compound	space group	case	method	remark	result	measured
In₅GaSbAs₅	#8	-	r²SCAN	-	calculated band gap 0.00 eV	-
2H-molybdenum disulfide	#194	-	GGA-PBEsol	-	calculated widest gap near the Fermi level 0.745 eV; calculated gap between filled and empty levels 0.745 eV	-
ordered Si₀.₁₂₅Ge₀.₈₇₅	#215	-	PET-OMat-S (machine-learned potential)	-	transverse speed of sound in a polycrystal 3.075 km/s; elastic Debye temperature 352.9 K	-
hexagonal cadmium sulfide	-	(112̄0) face, 6.2 Å film	GGA-PBEsol	-	electron affinity 4.05 eV	CdS (P63mc): electron affinity = 4.8 eV (single crystal, photoemission)
LaNi₂Ge₂	#139	(100) face, 8.3 Å film	MACE-MPA-0 (machine-learned potential)	-	surface energy 1.16 J/m2	-
SnGe2Se2Te	P3m1	(11-20) surface, 4.1 Å film	GGA-PBE	-	surface energy 0.16 J/m2	-
ordered InSe₀.₅S₀.₅	-	free-standing 2D crystal, under -1.2% of biaxial strain in its plane	HSEsol	-	calculated widest gap near the Fermi level 2.782 eV; calculated gap between filled and empty levels 2.782 eV	-
CdMgAl₂Ga₂O₈	#44	-	GGA-PBEsol	doubtful	hole mass (harmonic mean over directions) 1.105 m_e	-
BaSrZr2O6	Amm2	-	MACE-MPA-0 (machine-learned potential)	-	volume 15.0 Å³/atom	-
CoAg	P-6m2	-	GGA-PBE	-	volume 14.6 Å³/atom	-
t-zirconia	-	(100) face, 3.6 Å film	HSE06@PBE	-	calculated smallest direct gap 5.521 eV	ZrO2 (tetragonal, P42/nmc): smallest direct gap = 5.87 eV (film, nanostructure, 5 nm layers in Al2O3 nanolaminate, Al2O3 absorption subtracted, optical transmission and reflection)
InGa3Se4	Cm	-	SevenNet-0+D3(BJ) (machine-learned potential)	-	volume 26.0 Å³/atom	-
Cr3Si-type Ti₃Hg	-	neutral titanium-site vacancy (V_{Ti}), 32-atom cell	GGA-PBE	-	density of states within about 0.4 eV of the Fermi level 1.257 states/eV per atom	-
2H-gallium antimonide	-	(112̄0) face, 6.5 Å film	GGA-PBE	-	electron affinity 4.25 eV	GaSb (F-43m): electron affinity = 4.06 eV (approximate value)
beta-germanium nitride	-	(0001) face, 7.7 Å film	DFT-LDA	-	electron affinity 5.11 eV	-
Hf₂TaNbC₄	#123	-	PET-MAD-S 1.6 (machine-learned potential)	-	formation energy -0.92 eV/atom	-
Bi₄Sb₂Te₉	#12	-	PET-MAD-S 1.6+D3(BJ) (machine-learned potential)	-	bulk modulus 28 GPa	-
YSc₃InN₅	#160	-	GGA-PBE	-	lattice constant a 3.286 Å; lattice constant c 39.89 Å	-
ordered RbBr₀.₅I₀.₅	#123	(110) face, 17.7 Å film	PBE+D4	-	ionization energy 5.70 eV	-
Mg₂ZnO₃	#164	copper substituting for zinc (Cu_{Zn}), 1 in 9	HSE	-	calculated gap between filled and empty levels 2.281 eV; net spin moment of the cell 1 μB; largest spin moment on one atom 0.748 μB	-
rutile rhodium dioxide	-	fluorine substituting for oxygen (F_{O}), 1 in 16	SevenNet-l3i5 (machine-learned potential)	-	substitution energy -1.39 eV	-
NbWSe3Te	Pm	-	r²SCAN+rVV10	-	density of states within about 0.4 eV of the Fermi level 0.399 states/eV per atom	-
LiNiOS	#160	-	GGA-PBE	-	volume 11.6 Å³/atom	-
Si₅GeC₂Sn₂	#44	-	GGA-PBEsol	doubtful: the cell and its end members may not have kept one structure	energy of mixing from Si5Ge3Sn2 and Si5C3Sn2 in the Imm2 structure -39.81 meV/atom	-